Calculated properties

Crystal  Symmetry  Theory  Atomic volume [Å³ per atom]  observed
orthorhombic La3Co3Zn  Cmcm  DFT-r2SCAN  21.6  -
C9H6O  P212121  r2SCAN+rVV10  10.0  -
La2Ir4AsP3  P-4m2  DFT-r2SCAN  17.4  -
orthorhombic Y4InGa3  Pmm2  DFT-r2SCAN  25.0  -
orthorhombic C11H12Cl2N2S2  Fdd2  r2SCAN+rVV10  11.0  -
infinite-layer CaCuO2  -  r2SCAN+U  11.7  -
tetragonal Pd2In2Bi  P4/mbm  DFT-r2SCAN  20.4  -
tetragonal CaIrGeSi2  I4mm  DFT-r2SCAN  18.0  -
Ba4P2O  I4mm  r2SCAN+rVV10  31.3  -
tetragonal Sr3Ca12Mg  P4/mmm  DFT-r2SCAN  43.9  -
orthorhombic La2NiHfS5  Cmc2_1  DFT-r2SCAN  20.6  -
monoclinic Ag5Sc2F12  C2/m  DFT-r2SCAN  13.6  -
rhombohedral K8HBr3Cl4  R-3m  r2SCAN+rVV10  31.5  -
Sr2Ca2Sb2O  I4/mmm  r2SCAN+rVV10  27.4  -
MgCdS2  C2/m  DFT-r2SCAN  22.7  -
C7H11NO5  P-1  r2SCAN+rVV10  8.5  volume = 9.05 Å³/atom (295 K, diffraction)
C22H12S4  C2/c  r2SCAN+rVV10  11.2  volume = 11.47 Å³/atom (173 K, diffraction)
monoclinic NiPt2Se6  C2/m  r2SCAN+rVV10  21.7  -
Y5AlBi2  Pnma  r2SCAN+rVV10  28.7  -
orthorhombic Hf2Zn3In  Fmmm  DFT-r2SCAN  17.8  -
orthorhombic Ba3Au3P2  Cmcm  r2SCAN+rVV10  28.4  -
cubic Sc3Te3Se  I4_132  r2SCAN+rVV10  26.3  -
orthorhombic Hf2AgC  Cmcm  DFT-r2SCAN  16.2  -
triclinic C44H26  P-1  r2SCAN+rVV10  9.2  volume = 9.60 Å³/atom (296 K, diffraction)